DFT results

[r²SCAN] Ga₂Si₃O₉ (P-1, #2): V/N = 9 Å^3/atom
[r²SCANh] Ti3Sn12OsO32 (Fmmm): V/N = 12 Å^3/atom
[r²SCAN] RuTaO₅ (P2/c, #13): V/N = 11 Å^3/atom
[r²SCAN] CaSi4O9 (P321): V/N = 11 Å^3/atom
[r²SCAN] BaThCuZnSi₂ (P3m1, #156): V/N = 23 Å^3/atom
[r²SCAN] TiV₂O₇ (C2, #5): V/N = 13 Å^3/atom
[r²SCAN+rVV10] BaTa₂₄Re₁₀Ge₄ (P4/mmm, #123): V/N = 18 Å^3/atom
[r²SCAN] Zn₂AsI (I-42d, #122): V/N = 27 Å^3/atom
[r²SCAN+rVV10] thallium tetrathiophosphate (Pnma, #62): V/N = 26 Å^3/atom; vs experiment: volume = 26.53 Å³/atom (diffraction)
[r²SCAN+rVV10] In₂Ta₃HSe₆ (P-3c1, #165): V/N = 22 Å^3/atom
[r²SCAN+rVV10] GdBi₁₇Te₁₇Se₁₈S (Cm, #8): V/N = 32 Å^3/atom
[r²SCANh] TlCuZn6Be6S14 (R3): V/N = 18 Å^3/atom
[r²SCAN+U] GdZn₇Ni₁₂O₃₁N (P1, #1): V/N = 10 Å^3/atom
[HSEsol] Sr₅Sc₁₂TeSe₂₄ (P1, #1): V/N = 27 Å^3/atom
[r²SCAN] BiSbO₃ (P2₁/c, #14): V/N = 17 Å^3/atom
[r²SCAN] Ta4ReSb11O32 (P1), no spin: V/N = 13 Å^3/atom